Simulation summary

CsGaSe₂-mC16 by r2SCAN+rVV10 → volume per atom 33.3 A^3/atom
PdAuBe (P4mm) by r²SCAN → formation enthalpy -0.34 eV per atom
Sm₂B₃C₂ (Cmmm) by PBEsol, harmonic → lowest zone-centre optic phonon wavenumber calculated with PBEsol (negative when imaginary) 90 cm-1, PBEsol maximum zone-center phonon frequency without the nonanalytic term 1560 cm-1, lowest cell-doubling zone-boundary phonon frequency from PBEsol (imaginary frequencies given as negative) 12 cm-1, PBEsol frequency of the most unstable phonon mode (negative, or 0 if no mode is unstable) 0 cm-1, maximum lattice vibrational frequency at the PBEsol level 1560 cm-1, average phonon wavenumber in GGA-PBEsol 461 cm-1
K₃PdH₃ (P4/mmm) by DD-r2SCANH with spin-orbit coupling → calculated E_gap 2.23 eV
LiMg₂In (Fm3̄m) by r²SCAN → formation enthalpy -0.20 eV per atom
NOClF4 (Cm) by r2SCAN+D4 → formation enthalpy -0.61 eV per atom
LiCuAl (P3m1) by r²SCAN → flat-surface solar absorptance 32 %, quasi-static Q_LSPR (−ε1/ε2) at 250 nm 0.87, optical reflectivity at a wavelength of 250 nm 57 %, T_vis (daylight, 10 nm thick film) 30 %
AgNO₃·H₂O (C2) by r2SCAN+D4 → mass density 3.60 g/cm3
KAlF4 (Pnma) by r²SCAN → volume per atom 14.8 A^3/atom; vs experiment: volume 14.95 Å³/atom (293 K, diffraction)
BaPb₄S₅ (I4/m) by r2SCAN+rVV10 → magnetization M 0.00 Bohr magnetons per atom
CuS (F4̄3m) by r²SCAN → magnetization M 0.00 Bohr magnetons per atom
BaGa2O4 (Ama2) by r²SCAN → volume per atom 15.8 A^3/atom